Simulation summary

With DFT (PBEsol), we obtain for Y2InAlN4 in P3m1 a mean atomic volume of 15.4 Å^3/atom.
With PET-OMat-S (machine-learned potential), we obtain for Ca2AgGa in P4/mmm a mean atomic volume of 25.4 Å^3/atom.
With r2SCAN meta-GGA, we obtain for Ti2MoC2Si in P3m1 a mean atomic volume of 11.9 Å^3/atom.
With r2SCAN meta-GGA, we obtain for Ag4SiGeS6 in Cm a mean atomic volume of 21.7 Å^3/atom.
Calculations on IrSn2 in I4/mcm with PET-OMat-S (machine-learned potential) yield a mean atomic volume of 20.5 Å^3/atom. Experiment gives IrSn2 (Fm-3m) a volume of 21.22 Å³/atom (diffraction).
Calculations on BaCuAlSi2 in I-4m2 (+1.6% uniaxial strain along [001]) with HSE06 hybrid DFT yield a mean atomic volume of 20.0 Å^3/atom.
Calculations on KNCO in R3m with HSE06 hybrid DFT yield a mean atomic volume of 20.4 Å^3/atom.
With DFT (PBEsol), we obtain for Al5Ga in Cmmm a mean atomic volume of 16.3 Å^3/atom.
With AM05, we obtain for Ga3AlP2As2 in Pmm2 (pressurized to 0.5 GPa) a mean atomic volume of 21.4 Å^3/atom.
With r2SCAN meta-GGA, we obtain for Cd3SbBrCl2 in Pm a mean atomic volume of 34.0 Å^3/atom.
With PET-OMat-S (machine-learned potential), we obtain for Sc4Hf2AlInC2 in I4/mmm a mean atomic volume of 18.3 Å^3/atom.
With AM05, we obtain for NbRuSi in I4mm a mean atomic volume of 14.1 Å^3/atom.
With HSE06 hybrid DFT, we obtain for AgIn2PSe2 in I-4m2 (biaxial ε∥ = +1%, (001) plane) a mean atomic volume of 27.6 Å^3/atom.
Calculations on Ba4As2HBr in R-3m (biaxial ε∥ = +1.5%, (0001) plane) with r2SCAN+D4 yield a mean atomic volume of 35.4 Å^3/atom.
With PBEsol+SOC, we obtain for Lu4Ir2AgAuC2 in I4/mmm a mean atomic volume of 17.5 Å^3/atom.
With r2SCAN meta-GGA, we obtain for SrMn2Sb2 in P-3m1 (biaxial ε∥ = -1%, (0001) plane) (remark: not the ground state; doubtful: it relaxed to a cell whose proportions differ from the given one's by over 8%) a mean atomic volume of 28.7 Å^3/atom.
Calculations on Mg2C3 in Pnnm with DFT (PBEsol) yield a mean atomic volume of 12.5 Å^3/atom.
With SevenNet-l3i5 (machine-learned potential), we obtain for Zn3CdSe4 in Amm2 a mean atomic volume of 26.5 Å^3/atom.
Calculations on Ga4SbAsBi2 in I-4 with MACE-MPA-0 (machine-learned potential) yield a mean atomic volume of 29.6 Å^3/atom.
With DFT (PBEsol), we obtain for Ti3AuRh2 in P4/mmm a mean atomic volume of 15.1 Å^3/atom.
Calculations on Ba2PdO4 in Cmmm with WC yield a mean atomic volume of 19.3 Å^3/atom.
With PET-OMat-S (machine-learned potential), we obtain for Ta2PdSi2 in Immm a mean atomic volume of 15.4 Å^3/atom.
Calculations on Cd5OTe4 in I-4m2 with DFT (PBEsol) yield a mean atomic volume of 29.2 Å^3/atom.
Calculations on In3Ga5P2As6 in R3m (pressurized to 3 GPa) with DFT (PBEsol) yield a mean atomic volume of 23.0 Å^3/atom.